Simulation summary

| Crystal | Space group | Case | Method | Result | experiment |
|---|---|---|---|---|---|
| AgPt7 | No. 225 | - | PBEsol | formation energy 0.0 eV per atom | - |
| TaScBa2O6 | No. 123 | - | PBEsol | G_H 100.5 GPa; VRH Young's modulus 249.3 GPa; second-order elastic constant C11 334.8 GPa; second-order elastic constant C12 88.70 GPa; second-order elastic constant C13 81.19 GPa | - |
| Bi2O2Se | I4/mmm | at 3 GPa | PBE | cell length a 3.889 Å; c 12.19 Å; ρ_calc 9.526 g/cc; average nearest-neighbor distance ⟨d_NN⟩ 2.515 Å; shortest Se–X distance (X in the first shell) 3.271 Å; d_max from Se to its first coordination shell 3.889 Å | Bi2O2Se (body-centred tetragonal layered, I4/mmm) at ambient pressure: a = 3.89 Å (X-ray diffraction) |
| ZrTa2WC4 | Cmmm | - | PBE | d_max from C to its first coordination shell 2.296 Å | - |